PBEsol predicts that cubic TiV2Au in F-43m, no. 216 (at the lattice parameters of TiV2Ir) has a phonon-limited resistivity at 300 K of 38.0 μΩ cm.

r²SCAN predicts that tetragonal Ba5Sb2OS in P4/mmm, no. 123 has a lowest optical phonon at the zone centre (negative if imaginary) of -73.91 cm⁻¹.

r2SCAN+D3(BJ) predicts that monoclinic Rb2PdSeS in C2/m, no. 12 (remark: doubtful) has a hole mass (harmonic mean over directions) of 1.738 m_e.

SCAN+rVV10 gives tetragonal Ga2AlPAs2 in I-4m2, no. 119 a volume of 21.8 Å³ per atom.

HSE06 gives orthorhombic BiInSb2S6 in Imm2, no. 44 a calculated band gap of 0.00 eV.

vdW-DF3-opt1 predicts that orthorhombic silicon ditelluride in Ibam, no. 72 (+0.75% equibiaxial strain in (001)) has a lowest optical phonon at the zone centre (negative if imaginary) of 46.04 cm⁻¹.

ωB97X predicts that GeSi2 in P-3m1 (at 1 GPa) has a calculated smallest direct gap of 6.216 eV.

PET-OMat-S (machine-learned potential) predicts that rhombohedral ordered Sn1.5Ge1.5Pb2 in R3m, no. 160 has a formation energy of 0.20 eV per atom.

PET-OMAD-S (machine-learned potential) gives rhombohedral BaPbSSe in R3m, no. 160 a bulk modulus of 45 GPa.

Experiment gives PdCu4 (P42/m) a volume of 12.44 Å³/atom (diffraction). AM05 gives tetragonal PdCu4 in I4/m, no. 87 a volume of 12.0 Å³ per atom.

MACE-MPA-0 (machine-learned potential) gives rhombohedral BaIrNiCu in R3m, no. 160 a lowest optical phonon at the zone centre (negative if imaginary) of 43.61 cm⁻¹.

HSE06 predicts that monoclinic ordered In0.5Ga1.5Se2Te in Cm, no. 8 has a lowest optical phonon at the zone centre (negative if imaginary) of 39.08 cm⁻¹.

r2SCAN+D3(BJ) gives orthorhombic HRhS2 in Pmn21, no. 31 a lowest optical phonon at the zone centre (negative if imaginary) of 98.69 cm⁻¹.

PET-MAD-S 1.6 (machine-learned potential) predicts that Sc4Zn3Mg in R-3m has a volume of 19.6 Å³ per atom.

rMS-RPBEl gives KIF6 in R-3 (remark: doubtful: this method may have relaxed the cell to another structure than the given one) a formation energy of -1.79 eV per atom.

r²SCAN gives tetragonal LuLi5F8 in I-4m2, no. 119 a formation energy of -3.47 eV per atom.